LaIrSi3 (space group I4mm) | PBEsol, Reuss's bound at 300 K | PBEsol Reuss bulk modulus KR at 300 K 129 GPa
BaCa (space group No. 221) | PBEsol, Reuss's bound at 300 K | PBEsol Reuss bulk modulus KR at 300 K 11.8 GPa
L12 LaSn3 | PBEsol, Reuss's bound at 300 K | PBEsol Reuss bulk modulus KR at 300 K 59 GPa; vs lab value: bulk modulus = 51.5 GPa (295 K, from elastic constants of the neutron phonon dispersion)
LaFePO (space group No. 129) | PBEsol, Reuss's bound at 300 K | PBEsol Reuss bulk modulus KR at 300 K 107 GPa
GaAl7 (space group No. 123) | PBEsol, Reuss's bound at 300 K | PBEsol Reuss bulk modulus KR at 300 K 71 GPa
CrP2 (space group No. 36) | PBEsol, Reuss's bound at 300 K | PBEsol Reuss bulk modulus KR at 300 K 175.6 GPa
C14 HfAl2 (space group No. 194) | PBEsol, Reuss's bound at 300 K | PBEsol Reuss bulk modulus KR at 300 K 119.7 GPa
ThPtSi (space group No. 109) | PBEsol, Reuss's bound at 300 K | PBEsol Reuss bulk modulus KR at 300 K 147.3 GPa